Calculated properties

compound  symmetry  functional  result  lab value
scheelite-type BaMoO4  I41/a  r2SCAN meta-GGA  ρ 4.91 g/cc; energy above the lowest-energy combination of other phases -116 meV/atom; E_coh per atom 5.93 eV/atom  density = 4.975 g/cm³ (298 K)
demicheleite-(I) (BiSI)  -  r2SCAN+rVV10  calculated smallest direct gap 2.09 eV  smallest direct gap = 1.63 eV (room-temperature photoluminescence peak)